First-principles data

Crystal  Space group  System  Method  Remark  Result  experimental value
fcc gold  -  (111) slab, 14.1 Å film  MS2  -  vacuum work function 5.29 eV  work function 5.26 eV (fcc, single crystal, (111) face)
Ag1 Cl6 Cs1 In1 K1  #216  -  r2SCAN+D3(BJ)  doubtful: it includes the strain energy of another functional's geometry  alloy formation enthalpy from the Fm-3m parent compounds Cs2AgInCl6 and K2AgInCl6 1.400 meV per atom  -
beta-GaSe  P63/mmc  Si substituting for Ga, 1 in 16  SevenNet-0 (machine-learned potential)  doubtful: it includes the strain energy of another functional's geometry  substitution energy 0.44 eV  -
cobalt zirconium silicide Co2ZrSi2  #139  (100) slab, 3.7 Å film  DFT-LDA  -  vacuum work function 4.88 eV  -
rubidium hexafluorostannate  #164  (10-10) slab, 21.4 Å film  DFT (PBEsol)  -  conduction band minimum below the vacuum level 2.28 eV  -
Ba1 Mg1 N1 Na2 O8 P1  #143  -  MACE-MPA-0+D3(BJ) (machine-learned potential)  -  bulk modulus B 73 GPa  -
Al1 Ga1 N1 P1  #156  -  DFT (PBE)  -  cell parameter a 3.493 Å; c-axis lattice parameter 5.848 Å  -
sodium gallium selenide Na2Ga2Se3  #12  point defect Cl(Se) (site 1 of 2), 1 in 12  PET-OMat-S (machine-learned potential)  -  substitution energy -0.28 eV  -
Ge1 N2 O1 Si1  #4  -  DFT (r2SCAN)  -  theoretical largest gap near EF 4.368 eV; theoretical E_gap (HOMO-LUMO) 4.368 eV  -
Ge1 N4 Si2  #11  -  revPBE+D3(BJ)  -  volume per atom 11.0 Å3/atom  -
tetragonal hafnium dihydride  -  (100) slab, 3.5 Å film  LDA (VWN)  -  electronic density of states near the Fermi level (within about 0.2 eV) 0.520 states/eV per atom  -
GaAlO3  R32  neutral O vacancy (site 2 of 2), 40-atom cell, from the pure elements  DFT (r2SCAN)  -  E_f 6.74 eV  -
pyrite-type platinum dibismuthide  -  (001) slab, 10.1 Å film  DFT (PBE)  -  theoretical band gap Eg 0.00 eV  bulk PtBi2 (Pa-3): band gap 0 eV (a metal, no gap)
C1 N4 Nb3 Ta2  #139  (110) slab, 6.6 Å film  DFT (PBE)  doubtful: it includes the strain energy of another functional's geometry  surface energy per unit area 1.41 J/m²  -
intermetallic MgAl2  #164  -  SevenNet-l3i5 (machine-learned potential)  -  volume per atom 18.6 Å3/atom  -
ordered Ge1.5Si1.5N4  #146  neutral point defect V(N) (next to 3 Ge), 28-atom cell  DFT (PBEsol)  -  net magnetic moment of the simulation cell (spin only) 0.926 μ_B; maximum local spin moment 0.113 μ_B  -
fluorite-type lutetium dihydride  -  neutral point defect V(Lu), 24-atom cell, Lu-rich  DFT (r2SCAN)  -  E_f 3.36 eV  -
ordered Mg0.5Cd0.25Hg0.25Te  #6  neutral point defect V(Mg) (site 1 of 2), 32-atom cell  DFT (r2SCAN)  doubtful: the moment doesn't fit the electron count, so bands are partly filled on this k-mesh  net magnetic moment of the simulation cell (spin only) 1.233 μ_B; maximum local spin moment 0.106 μ_B  -
HfZr2TiSi4  Pm  Nb substituting for Zr (site 4 of 4), 12.5% Nb  DFT (PBE)  -  electronic density of states near the Fermi level (within about 0.4 eV) 0.357 states/eV per atom  -
C40 VSi2  P6422  (0001) surface, 4.2 Å film  PW91  -  vacuum work function 4.36 eV  VSi2 (P6222): work function 3.2 eV (298 K)
intermetallic Pd2Ni2AuIn5  #6  point defect Mg(In) (next to 1 Au, 5 In, 3 Ni and 2 Pd), 10% Mg  DFT (PBEsol)  -  electronic density of states near the Fermi level (within about 0.4 eV) 0.446 states/eV per atom  -
rutile WO2  P42/mnm  (001) surface, 4.1 Å film  DFT (PBE)  -  mean nearest-neighbor separation 1.962 Å; z_max − z_min of the slab's atomic positions 2.567 Å; smallest interatomic separation 1.957 Å  -
intermetallic BeTa2  #140  neutral point defect Be(Ta), 24-atom cell  DFT (PBE)  -  electronic density of states near the Fermi level (within about 0.4 eV) 0.687 states/eV per atom  -
Al2 N1 P1  #156  point defect C(P), 1 in 9  DFT (PBEsol)  -  cell parameter a 3.409 Å; c-axis lattice parameter 5.730 Å; ⟨dNN⟩ (dopant site, 4-fold coordination) 1.944 Å; relative change in volume per atom -3.523 %  -